Computed values

Compound; Symmetry; System; Functional; Remark; Highest optical phonon frequency at Γ [1/cm]; measured
rhombohedral Sb2TeSe; R-3m; -; SevenNet-0 (machine-learned potential); "doubtful: it relaxed to a cell whose proportions differ from the given one's by over 8%; without LO-TO splitting"; 109; -
trigonal HgZn2S2Se; P3m1; -; PBEsol; without LO-TO splitting; 323; -
gamma-CuTi-type ZrAg; -; -0.5% (100) biaxial strain; EAM (force field); without LO-TO splitting; 192; -
rutile germania; P42/mnm; +1.6% [100] uniaxial strain, lateral dimensions fixed; WC; without LO-TO splitting; 789; unstrained GeO2 (rutile-type, P42/mnm): highest zone-centre phonon = 873 cm⁻¹ (300 K, micro-Raman spectroscopy)
orthorhombic In3GaSe4; Cmmm; -; MACE-MPA-0 (machine-learned potential); without LO-TO splitting; 127; -
Na2CdGe; F-43m; -; r2SCAN+SOC; without LO-TO splitting; 198; -
rhombohedral YLuSe2F2; R-3m; +1.6% (0001) biaxial strain; PBE; without LO-TO splitting; 405; -
alpha-quartz SiO2; P3121; -; PBE; without LO-TO splitting; 1133; highest zone-centre phonon = 1157 cm⁻¹ (1.5 K, infrared reflectivity fit)
gallium antimonide-I; -; (110) biaxial strain, ε∥ = +1.5%, ε⊥ = 0; PBE; without LO-TO splitting; 203; GaSb (F-43m): highest zone-centre phonon = 226 cm⁻¹ (by Raman scattering, on a bulk sample)
tetragonal GeSnO4; P-4m2; -; PET-OMAD-S (machine-learned potential); without LO-TO splitting; 770; -
Al4SeS3; P3m1; -; PET-OMAD-S+D3(BJ) (machine-learned potential); without LO-TO splitting; 492; -
cubic niobium mononitride; -; -; rVV10; without LO-TO splitting; 364; -
TaWS4; -; sheet, biaxial strain ε∥ = +4.5%; PBE; without LO-TO splitting; 388; -
trigonal Ti3W3C2N4; P3m1; -; MACE-MPA-0 (machine-learned potential); without LO-TO splitting; 598; -
CdHgSe2; P3m1; -1.5% uniaxial strain along [1-100]; PET-OMat-S (machine-learned potential); without LO-TO splitting; 169; -
tetragonal CaF2 (calcium fluoride); P4/mmm; -; PBEsol; without LO-TO splitting; 342; CaF2 (fluorite, Fm-3m): highest zone-centre phonon = 320 cm⁻¹ (Raman spectroscopy)
rock-salt scandium mononitride; -; +1.5% (001) biaxial strain; PBEsol; without LO-TO splitting; 334; ScN (Fm-3m): highest zone-centre phonon = 340.7 cm⁻¹ (film, spectroscopic ellipsometry)
Sn2Zn3As2O2; I4/mmm; -; SevenNet-0 (machine-learned potential); without LO-TO splitting; 457; -
CsAlS2; Fd-3m; -; PBEsol; without LO-TO splitting; 509; -
tetragonal Ba2FeTaO6 (barium iron tantalate); P4/mmm; -; PET-OMat-S (machine-learned potential); without LO-TO splitting; 689; -
Sr2BiTaO6; I4/m; -; SevenNet-0 (machine-learned potential); without LO-TO splitting; 759; -
Mn6IrPtN2; P4/mmm; -; PET-OMat-S (machine-learned potential); without LO-TO splitting; 582; -
rhombohedral LaSc2BiO6; R3; -; PBEsol; without LO-TO splitting; 665; -
ZnCd3Te4; P-43m; -; bond-order (force field); without LO-TO splitting; 220; -